DFT-PBEsol run on MgAl2PbO6 (R3) finished: elastic constant C13 = 90.71 GPa, elastic constant C33 = 268.5 GPa, elastic constant C44 = 93.50 GPa, Poisson's ratio (Hill average) = 0.260, longitudinal speed of sound in a polycrystal = 7.016 km/s, transverse speed of sound in a polycrystal = 3.995 km/s
HISS run on CsVCl6 (R-3m) finished: volume = 31 Å³ per atom
DFT-r2SCAN run on Ti3Cu4SiGe (P-6) finished: density of states within about 0.4 eV of the Fermi level = 0.488 states/eV per atom
DFT (LDA) run on InTeS (P21/c) (remark: doubtful: it includes the strain energy of another functional's geometry) finished: formation energy = -0.5 eV per atom
MACE-MPA-0 (machine-learned potential) run on Cu2ZnGeS4 (Ama2) finished: volume = 19 Å³ per atom
DFT-PBEsol run on Rb2PtC6N6 (P-31m) (remark: doubtful) finished: mean electron effective mass = 4.21 electron masses
r2SCANh run on CaSiOSe2 (P212121) finished: volume = 22 Å³ per atom
HSE06+D3(BJ) run on C14H16Cl2N2O6 (P-1), +2.4% equibiaxial strain in (100), other strain components zero finished: computed band gap = 2.5 eV
r2SCAN+SOC run on HfW3N2 (P4mm) finished: density of states within about 0.2 eV of the Fermi level = 0.297 states/eV per atom
PET-OMat-S (machine-learned potential) run on Tl2AsBi (I-42d), (110)-plane biaxial strain: -2.4% finished: energy relative to the unstrained cell = 7.832 meV/atom, mean in-plane stress, positive in tension = -1.411 GPa
DFT-r2SCAN run on InAlTe2 (I4/mcm) finished: formation energy = -0.5 eV per atom
r2SCAN0 run on LiTaO2 (P63/mmc) finished: computed smallest direct gap = 3.565 eV
PBEsol+D3 run on CuIn4AlTe8 (P-42m) finished: computed band gap = 0.4 eV
DFT-r2SCAN run on In6N4PAs (P3m1), at 4 GPa finished: lattice constant a = 3.692 Å, lattice constant c = 18.58 Å, density = 6.441 g/cm³, mean distance to the nearest neighbour = 2.213 Å, shortest distance from N to its first shell of neighbours = 2.134 Å, longest distance from N to its first shell of neighbours = 2.216 Å
DFT-r2SCAN run on K2AuCuSe2 (C2/m), +1.5% biaxial strain in the (010) plane, other dimensions held finished: computed band gap = 1.6 eV
HSE12 run on MgCdCu3Ga (P63mc) finished: volume = 15 Å³ per atom
OFR2 run on TaRuCoGa (F-43m) finished: volume = 14 Å³ per atom
HSE12s run on VW3Se7Te (P3m1) finished: net magnetic moment = 0.1 μB per atom
DFT-r2SCAN run on Ir7Hg (Fm-3m), (111)-plane biaxial strain: -1.5% finished: density of states within about 0.2 eV of the Fermi level = 0.940 states/eV per atom, energy relative to the unstrained cell = 14.27 meV/atom, mean in-plane stress, positive in tension = -10.57 GPa
rMS-RPBEl run on Fe2CoGe (F-43m), uniaxial ε_[001] = +2%, ε_⊥ = 0 finished: net magnetic moment = 1.3 μB per atom [measured: unstrained Fe2CoGe (F-43m): saturation moment per atom = 1.25 μB (polycrystal, 5 K, SQUID magnetometry at 5 T)]
DFT-HSE06 run on La3Rh2InGa2 (Amm2) finished: volume = 24 Å³ per atom
EAM (force field) run on CoNi3 (Pmmn) finished: shear modulus (Hill average) = 72.15 GPa, Young's modulus (Hill average) = 189.0 GPa, Poisson's ratio (Hill average) = 0.310, longitudinal speed of sound in a polycrystal = 5.438 km/s, transverse speed of sound in a polycrystal = 2.854 km/s, elastic Debye temperature = 427.1 K
HSE06+D3 run on rhombohedral Bi2Se3 (R-3m), under uniaxial strain of +1.5% in the [1-100] direction finished: computed smallest direct gap = 0.881 eV, energy relative to the unstrained cell = 1.363 meV/atom, uniaxial stress, positive in tension = 1.013 GPa [measured: unstrained Bi2Se3 (tetradymite type, R-3m): band gap = 0.28 eV]
BEEF-vdW run on Cd4ZnSe5 (R-3m) finished: density of states within about 0.2 eV of the Fermi level = 0.314 states/eV per atom